As measured, YMnO3 (P63cm) has an optical gap of 1.35 eV (powder, absorption edge).
Task: estimate the mTASK result for hexagonal yttrium manganate (#185) (based on the r²SCAN + U crystal structure).
Answer: theoretical energy band gap 1.05 eV

Task: estimate the SCAN result for thallium tetrathiophosphate (#62).
Answer: E_form -0.50 eV atom⁻¹

In experiments on TaC (Fm-3m), the bulk modulus is 330 GPa (298 K, isothermal).
Q: What does rev-vdW-DF2 give for rock-salt TaC (Fm-3m)?
A: The bulk modulus B_0 is 334 GPa.

Task: estimate the r2SCAN+rVV10 result for CsLu₇Se₁₁ (#64).
Answer: cohesive energy (E_c) 5.38 eV atom⁻¹

When LaV2Al20 (Fd-3m) is measured, the volume is 16.99 Å³/atom (diffraction).
Q: What does B3LYP give for LaV2Al20 (Fd-3m)?
A: The volume is 17.1 Å³/atom.

Q: What does vdW-DF2 give for Mn5Si3-type Si₃Y₅?
A: The E_form is -0.61 eV atom⁻¹.

Task: estimate the PBE+D3 result for beryllium (#194) (remark: the same as without the splitting, since it has no polar mode).
Answer: highest Γ phonon frequency (with NAC) 753 1/cm

As measured, Y3Fe5O12 (Ia-3d) has a = 12.376 Å (garnet, 0 K).
Task: estimate the r2SCAN+D3 result for yttrium iron garnet (#230).
Answer: a-axis length 12.323 angstrom

When P2S8Zn3 (P-4n2) is measured, the volume is 21.31 Å³/atom (diffraction).
Q: What does r²SCAN give for P₂S₈Zn₃ (#118)?
A: The volume is 21.5 Å³/atom.

As measured, MgTe (P63mc) has a = 4.52, c = 7.33 Å (wurtzite).
Task: estimate the HSE result for wurtzite MgTe (P63mc).
Answer: a-axis length 4.585 angstrom and unit-cell parameter c 7.431 angstrom

Measurements on Cu2NiSn (Fm-3m) find a = 5.984 Å (D0_3).
Task: estimate the r2SCAN+D3 result for Heusler Cu₂NiSn.
Answer: a-axis length 5.958 angstrom

Task: estimate the HSEsol result for trirutile zinc tantalate.
Answer: a-axis length 4.708 angstrom and unit-cell parameter c 9.130 angstrom

As measured, Yb2Ti2O7 (Fd-3m) has a = 10.003 Å (cubic pyrochlore, 15 K, neutron powder diffraction).
Q: What does B3LYP give for pyrochlore ytterbium dititanate?
A: The a-axis length is 10.084 angstrom.

As measured, Dy3Ga5O12 (Ia-3d) has a = 12.306 Å (300 K, diffraction).
Task: estimate the GGA-PBE result for Dy3Ga5O12 (Ia-3d).
Answer: a-axis length 12.410 angstrom

Measurements on CdGeLi2S4 (Pmn21) find an optical gap of 3.1 eV (at an unstated temperature, by diffuse reflectance).
Task: estimate the HSE06+D3 result for wurtz-stannite CdGeLi₂S₄.
Answer: theoretical direct band gap 3.63 eV

When GeO2 (P3121) is measured, the formation enthalpy is -540.1 kJ/mol (quartz form, 298 K).
Q: What does HSE give for α-quartz germanium(IV) oxide (#152)?
A: The E_form is -1.69 eV atom⁻¹.

Task: estimate the HSE result for aragonite-type barium carbonate.
Answer: theoretical direct band gap 6.29 eV

Measurements on InAs (F-43m) find a zone-centre TO phonon of 6.57 THz (cubic).
Q: What does PET-MAD, harmonic, on a structure that the potential relaxed and DFT didn't give for zinc-blende indium monoarsenide (#216)?
A: The ω_TO(Γ) is 207 1/cm.

Measurements on NaMgF3 (Pnma) find a shear modulus of 46.7 GPa (single crystal, Brillouin spectroscopy).
Q: What does rev-vdW-DF2 give for neighborite (sodium magnesium trifluoride)?
A: The isotropic modulus of rigidity is 43.3 GPa, the E_iso is 108 GPa, the isotropic Poisson's ratio is 0.246, the elastic tensor component C11 is 137 GPa, the elastic tensor component C12 is 40.3 GPa and the elastic tensor component C13 is 49.5 GPa.

Q: What does HSEsol give for AgIn₃K₂Se₆ (#15)?
A: The theoretical direct band gap is 2.05 eV.

Measurements on VMoO5 (P4/n) find a = 6.608, c = 4.265 Å.
Q: What does revPBE+D3 give for vanadyl molybdate (#85) (remark: D3 may have made this false)?
A: The a-axis length is 6.548 angstrom and the unit-cell parameter c is 4.345 angstrom.

As measured, Bi2O2(SeO3) (Aem2) has a = 11.425, b = 16.244, c = 5.487 Å (293 K, diffraction, on the paper's own axes).
Q: What does PBE+D3 give for alpha-Bi2O2(SeO3) (Aem2)?
A: The a-axis length is 11.386 angstrom, the b-axis lattice constant is 16.422 angstrom and the unit-cell parameter c is 5.524 angstrom.

Experiment gives RbBH4 (Fm-3m) a formation enthalpy of -246 kJ/mol, or -0.425 eV/atom (298 K).
Task: estimate the vdW-DF-cx result for cubic rubidium tetrahydridoborate (#216).
Answer: E_form -0.39 eV atom⁻¹

Task: estimate the evGW0 result for Bi2O2Se (I4/mmm) (on the r2SCAN structure).
Answer: theoretical direct band gap 2.17 eV